First-principles data

## OsP3 (P2_1/c)
r2SCAN results
volume: 15.3 Å^3/atom

## cubic VFeSb
r2SCAN results
volume: 16.7 Å^3/atom

## VCoGe (F-43m)
r2SCAN results
volume: 13.6 Å^3/atom

## CH3Cl (Cmc21)
r2SCAN+D4 results
volume: 11.6 Å^3/atom

## ScCrC2 (Pmmn)
PBEsol results
volume: 9.9 Å^3/atom

## Ba5In5Bi (P-6m2)
r2SCAN results
volume: 36.6 Å^3/atom

## NaSrBN2 (Aem2)
r2SCAN results
volume: 15.5 Å^3/atom

## SrPd2Tl3 (P6/mmm)
r2SCAN results
volume: 24.6 Å^3/atom

## Zr2N2ICl (P2/m)
r2SCAN+rVV10 results
volume: 19.3 Å^3/atom

## SrSeO3 (Pnma)
r2SCAN+rVV10 results
volume: 15.0 Å^3/atom
experiment: SrSeO3 (P21/m): volume 15.29 Å³/atom (295 K, diffraction)

## Ca2Cu2Br (P6_3/mmc)
r2SCAN+rVV10 results
volume: 23.5 Å^3/atom

## TiTe (P4/nmm)
PBEsol results
volume: 21.4 Å^3/atom
experiment: TiTe (P63/mmc): volume 20.34 Å³/atom (diffraction)

## Pd6Pt9P2 (R-3)
r2SCAN results
volume: 15.2 Å^3/atom

## LiTi2Si2 (Immm)
PBE results
volume: 14.8 Å^3/atom

## CsHgSb (P-6m2)
r2SCAN+rVV10 results
volume: 39.4 Å^3/atom

## Li2CoSi (F-43m)
r2SCAN results
volume: 11.3 Å^3/atom